Calculated properties

When CdCl2 in R-3m is calculated with WC (remark: doubtful: it includes the strain energy of another functional's geometry), the heat of formation is -1.12 eV per atom. Measurements on CdCl2 (R-3m) find a formation enthalpy of -389 kJ/mol (298 K).

We ran PET-OMat-S (machine-learned potential) on ordered Ga₀.₅Al₀.₅As₀.₅P₀.₅ in I2₁2₁2₁, orthorhombic and found that its volume is 22.2 Å³/atom.

We ran rVV10 on a sheet of alpha-GeSe in Pnma, orthorhombic (4 layers) and found that its electron affinity (EA) is 3.85 eV. As measured, GeSe (Pnma) has an electron affinity of 4.27 eV (ionisation energy less the band gap).

When the (110) surface of NiFeB in Fmmm, orthorhombic (7.1 Å film) is calculated with GGA-PBEsol, the work function is 4.64 eV.

When the (100) surface of Cu₂SrGe₂ in I4/mmm, tetragonal (8.4 Å film) is calculated with GGA-PBEsol, the average nearest-neighbor distance is 2.560 angstrom, the geometric slab thickness excluding atomic radii is 6.726 angstrom and the shortest interatomic distance d_min is 2.404 angstrom.

When Lu_Y in AuYGe in Cmc2₁, orthorhombic (1 in 8) is calculated with PET-OMat-S (machine-learned potential), the substitution energy is 0.22 eV.

We ran r²SCAN on ordered Al₀.₂₅In₀.₇₅P₀.₅As₀.₂₅Sb₀.₂₅ in Cm, monoclinic (remark: doubtful: it includes the strain energy of another functional's geometry) and found that its enthalpy of mixing ΔH_mix from the Pm end members In₄P₂AsSb and Al₄P₂AsSb is 9.679 meV per atom.

We ran HSE06@PBE on the (001) surface of MgNaAs in P4/nmm, tetragonal (14.2 Å film) and found that its E_vac − E_VBM is 3.39 eV.

We ran GGA-PBE on Ru3Rh in Imm2 and found that its volume is 13.8 Å³/atom.

We ran SCAN on Ti₄CS in F222, orthorhombic and found that its volume is 15.2 Å³/atom.

We ran GGA-PBEsol on rock-salt EuO and found that its volume is 15.3 Å³/atom. Experiment gives EuO (Fm-3m) a volume of 17.01 Å³/atom (diffraction).

We ran GGA-PBE on Sc_La in rock-salt LaTe in Fm-3m, cubic (1 in 16) and found that its DOS within ~0.4 eV of EF is 0.759 states/eV per atom.

We ran r²SCAN on Sc₂AlN₃ in I4/mmm, tetragonal and found that its theoretical maximum bandgap in the neighbourhood of the Fermi energy is 0.670 eV and its theoretical energy gap between occupied and unoccupied states is 0.670 eV.

We ran GGA-PBE on β-tin-type InSb and found that its length of lattice vector a is 5.916 angstrom, its unit-cell edge length c is 3.234 angstrom, its crystal density is 6.941 g/cm^3, its average nearest-neighbor distance is 3.067 angstrom and its average nearest-neighbor distance around Sb (CN = 6) is 3.123 angstrom. Experimentally, InSb (cubic -43m, F-43m) has a density of 5.77 g/cm³.

When MnGaGe in P4/nmm is calculated with GGA-PBE, the DOS within ~0.2 eV of EF is 0.587 states/eV per atom and the largest single-site spin moment (m_max) is 1.914 Bohr magnetons. Experimentally, MnGaGe (P4/nmm) has an ordered moment of 1.66 μB (Cu2Sb type, for Mn, M(I) site).

When the (11-20) surface of ordered In₀.₅Al₀.₅As₀.₅Sb₀.₅ in R3m, rhombohedral (8.7 Å film) is calculated with GGA-PBE, the electron affinity (EA) is 3.98 eV.